First-principles data

Formula & Space group & System & Functional & Remark & Result & lab value \\
\hline
AuGaCl$_{4}$ & C2/m & on the lattice of AuScCl4 & RPBE & - & calculated bandgap energy 1.10 eV & - \\
BiScO$_{3}$ & P3m1 & - & revPBE & doubtful: it includes the strain energy of another functional's geometry & ΔE$_{f}$ -2.00 eV/atom & - \\
FePtNi$_{6}$ & Cmcm & - & PET-OMat-S (machine-learned potential) & - & incompressibility 189 GPa & - \\
KNbO$_{3}$ & Pm$\bar{3}$m & - & BLYP & - & V/N 13.4 Å³/atom & KNbO3 (P4mm): volume = 12.98 Å³/atom (diffraction) \\
Sr2AlNbO6 & P4/mmm & +0.75% uniaxial strain along [100] & PBEsol & - & strain energy per atom 0.596 meV/atom; uniaxial tensile stress (negative in compression) 2.242 GPa & - \\
PbTe & Fm-3m & - & LDA & - & V/N 32.5 Å³/atom & volume = 33.73 Å³/atom (diffraction) \\
Ca3PSb & Pmm2 & -0.75% biaxial strain in the (010) plane & PET-MAD-S 1.6 (machine-learned potential) & - & V/N 34.1 Å³/atom & - \\
L12 Fe$_{3}$Ga & Pm$\bar{3}$m & -1.5% biaxial strain in the (001) plane & MACE-MPA-0 (machine-learned potential) & - & strain energy per atom 1.551 meV/atom; average of the two in-plane principal stresses (tension taken as positive) -1.494 GPa & - \\
Ca$_{3}$PBi & P$\bar{6}$m2 & - & PBE+D3(BJ) & - & calculated minimum direct band gap 0.217 eV & - \\
rocksalt GeSe & Fm$\bar{3}$m & - & PBEsol & - & ΔE$_{f}$ -0.30 eV/atom & GeSe (Pnma): formation enthalpy = -50.3 kJ/mol (298.15 K, fluorine combustion calorimetry) \\
Bi$_{2}$RuFeO$_{6}$ & Pmm2 & - & PBE & doubtful & ΔE$_{f}$ -1.00 eV/atom & - \\
In3AlN4 & P3m1 & - & MACE-MPA-0+D3(BJ) (machine-learned potential) & - & V/N 14.4 Å³/atom & - \\
K$_{2}$TaNbO$_{6}$ & P4/mmm & +1.2% uniaxial strain along [001] & PBE & - & average Poisson strain -0.185 % & - \\
LuIn$_{3}$ & Pm$\bar{3}$m & - & PBE & - & density of states N(E) averaged over approximately E$_{F}$ ± 0.2 eV 0.412 states/eV per atom & - \\
Sb4S2TeSeI4 & Pm & +2.4% shear strain between [010] and [100] & PBE+D3(BJ) & - & calculated minimum direct band gap 1.103 eV & - \\
W$_{3}$MoGeSi$_{7}$ & Amm2 & - & r²SCAN & - & V/N 13.6 Å³/atom & - \\